At the DFT-PBE level, PtNiGeSi (Pmn21) shows a volume of 14.7 Å³/atom.
According to PBE+D3(BJ), Ga3Al2InN6 (P31m) has a volume of 11.7 Å³/atom.
At the DFT-PBEsol level, FeCoSi<sub>4</sub> (No. 166) shows a volume of 12.6 Å³/atom.
At the MACE-MPA-0 (machine-learned potential) level, ordered Cd<sub>0.25</sub>Zn<sub>0.75</sub>O (No. 38) shows a volume of 14.2 Å³/atom.
At the DFT-r2SCAN level, InGa<sub>2</sub>As<sub>3</sub> (No. 8) shows a volume of 24.6 Å³/atom.
At the DFT-r2SCAN level, InGa<sub>2</sub>Al<sub>3</sub>P<sub>6</sub> (No. 8) shows a volume of 21.3 Å³/atom.
According to DFT-r2SCAN, Zr2Al (I4/mcm) has a volume of 21.0 Å³/atom.
According to DFT (LDA), ordered Cs<sub>0.5</sub>Rb<sub>2.5</sub>AuGe<sub>4</sub> (No. 25) has a volume of 30.9 Å³/atom.
At the PET-OMat-S (machine-learned potential) level, Fe<sub>2</sub>PtNi (No. 47) shows a volume of 12.7 Å³/atom.
According to DFT-PBEsol, lanthanum monoxide (No. 216) has a volume of 21.9 Å³/atom.
According to Stillinger-Weber (force field), Cd<sub>2</sub>HgSTe<sub>2</sub> (No. 44) has a volume of 30.7 Å³/atom.
According to MACE-MPA-0+D3(BJ) (machine-learned potential), ordered MoSe<sub>1.75</sub>S<sub>0.25</sub> (No. 160) has a volume of 19.8 Å³/atom.
In experiments on CdSO4 (Pmn21), the volume is 12.12 Å³/atom (diffraction). According to SevenNet-0 (machine-learned potential), alpha-CdSO4 (Pmn21) has a volume of 13.1 Å³/atom.
At the DFT-PBE level, ordered ZrSi<sub>1.5</sub>Ge<sub>0.5</sub> (No. 5) shows a volume of 17.1 Å³/atom.
At the SevenNet-0 (machine-learned potential) level, Ca2Ir3O8 (R-3m) shows a volume of 13.4 Å³/atom.
According to DFT-PBE, Zr2HfNbO8 (I-42m, no. 121) has a volume of 11.4 Å³/atom.